Calculated properties

Task: estimate the PET-OMAD-S (machine-learned potential) result for Sn5SiGe6 (P3m1) (-1% biaxial strain in the (0001) plane).
Answer: volume 26.9 Å3/atom

Q: What does r2SCAN+D3(BJ) give for In3Te4 (R-3m) (+1.5% uniaxial strain along [0001])?
A: The volume is 31.3 Å3/atom.

Q: What does DFT-PBEsol give for AlIn3P2Sb2 (Cm)?
A: The volume is 28.3 Å3/atom.

Q: What does DFT-PBEsol give for Ag2EuSi2 (I4/mmm)?
A: The volume is 18.6 Å3/atom.
Experiment gives it a volume of 19.37 Å³/atom (diffraction).

Q: What does DFT-HSE06 give for Sn4Fe (P4/mcc)?
A: The volume is 22.3 Å3/atom.

Q: What does DFT-r2SCAN give for tetragonal bilayer Ruddlesden–Popper Ni2La3O7?
A: The volume is 12.5 Å3/atom.
Measurements on Ni2La3O7 (Cmcm) find a volume of 12.56 Å³/atom (diffraction).

Q: What does DFT-PBEsol give for Ti2IrGe2 (P4/mbm)?
A: The volume is 15.3 Å3/atom.

Task: estimate the DFT-PBEsol result for In3Al3P2As4 (P3m1).
Answer: volume 24.6 Å3/atom

Task: estimate the rSCAN result for BaSbO3 (C2/m).
Answer: volume 15.1 Å3/atom

Task: estimate the DFT-r2SCAN result for HgAg2Yb3Ge3 (Ima2).
Answer: volume 21.1 Å3/atom

Task: estimate the PET-OMat-S (machine-learned potential) result for NiCoCaGe2 (I-4m2) (-2% biaxial strain in the (001) plane).
Answer: volume 16.3 Å3/atom

Q: What does DFT-PBEsol give for NaLi2AcP2 (P-3m1) (+1.6% uniaxial strain along [0001])?
A: The volume is 20.0 Å3/atom.

Q: What does r2SCAN+rVV10 give for Ti2TaVN2 (P4mm)?
A: The volume is 11.9 Å3/atom.

Task: estimate the BEEF-vdW result for TiVPd10 (C2/m).
Answer: volume 15.4 Å3/atom

Task: estimate the DFT-PBEsol result for In2BiScO6 (P-6m2).
Answer: volume 14.0 Å3/atom

Q: What does DFT-r2SCAN give for PbBa2Br3I3 (P-62m)?
A: The volume is 35.9 Å3/atom.